Simulation summary

Within PW91, L12 LiAl₃ is found to have a density of states N(E) averaged over approximately E_F ± 0.2 eV of 0.326 states/eV per atom, a mean Fermi velocity ⟨v_F⟩ of 11.58 10⁵ m/s, a Hill shear modulus of 39.49 GPa, a Hill Young's modulus E_H of 97.80 GPa, an elastic stiffness constant C11 of 120.8 GPa and an elastic stiffness constant C12 of 33.03 GPa.

Within PBE, face-centered cubic palladium (+2.4% uniaxial strain along [001]) is found to have a density of states N(E) averaged over approximately E_F ± 0.2 eV of 2.249 states/eV per atom, a mean Fermi velocity ⟨v_F⟩ of 2.768 10⁵ m/s, a direction-averaged Drude plasma frequency of 6.970 eV, a ħω_p,ab of 6.977 eV, a ħω_p,c of 6.955 eV and an orientationally averaged ρλ figure of merit of 4.293 10⁻¹⁶ Ω m². Experimentally, unstrained Pd (Fm-3m) has a plasma energy of 5.46 eV (Drude fit by eye to infrared optical constants) and a plasma energy of 6.5 eV (crystalline, Drude range up to 0.16 eV, damping 0.16 eV, optical).

HfMoSi [P3m1] was studied in PBEsol, where its lowest optical phonon frequency at Γ (imaginary shown as negative) equals 127.7 cm^-1, its phonon-limited basal-plane resistivity at 300 K equals 34.99 μΩ·cm, its phonon-limited resistivity along the c axis at 300 K equals 65.36 μΩ·cm, its λ_e-ph equals 0.686 and its electron mean free path (EMFP) at 300 K equals 4.048 nm.

Within rSCAN, KH [Fm-3m] is found to have a hole effective mass (harmonic mean over directions) of 1.181 mₑ.

rutile tin dioxide (-3% biaxial strain in the (001) plane) was studied in PBEsol, where its average volume per atom equals 11.7 Å³/atom. When unstrained SnO2 (P42/mnm) is measured, the volume is 11.91 Å³/atom (diffraction).

Within LDA, SrCdO2 [P4/mmm] (remark: doubtful) is found to have a density of states N(E) averaged over approximately E_F ± 0.4 eV of 0.027 states/eV per atom.

β-silicon nitride (started as P63/m) was studied in r2SCAN, where its average volume per atom equals 10.4 Å³/atom. Measurements on Si3N4 (P63/m) find a volume of 10.39 Å³/atom (200 K, diffraction).

Within PET-OMAD-S (machine-learned potential), zinc-blende lithium iodide is found to have an energy relative to the rock-salt phase of 9.12 meV/atom.

Within HSE06@PBE, Ge2 Si1 [I4₁/amd, no. 141] (+1% biaxial strain in the (001) plane) (remark: doubtful: a single step from semilocal orbitals may not be sound here) is found to have a calculated minimum direct band gap of 0.805 eV.

Within MACE-MPA-0+D3(BJ) (machine-learned potential), GaBP2 [P3m1] is found to have a formation energy of -0.14 eV/atom.

alpha-MoB2 [P6/mmm] (on the lattice of NbB2) was studied in r2SCAN, where its orientationally averaged ρλ figure of merit equals 5.345 10⁻¹⁶ Ω m², its resistivity–mean free path product in the basal plane equals 5.865 10⁻¹⁶ Ω m², its ρ_0 × λ (∥ c) equals 4.540 10⁻¹⁶ Ω m², its polycrystalline Poisson's ratio ν (Hill average) equals 0.273, its polycrystalline longitudinal sound velocity equals 7.760 km s⁻¹ and its transverse wave speed c_T in a polycrystalline solid equals 4.335 km s⁻¹.

Mo1 Ta1 [Pm-3m, no. 221] was studied in PBEsol (remark: without LO-TO splitting), where its highest-frequency Γ mode without LO–TO splitting equals 229 cm^-1.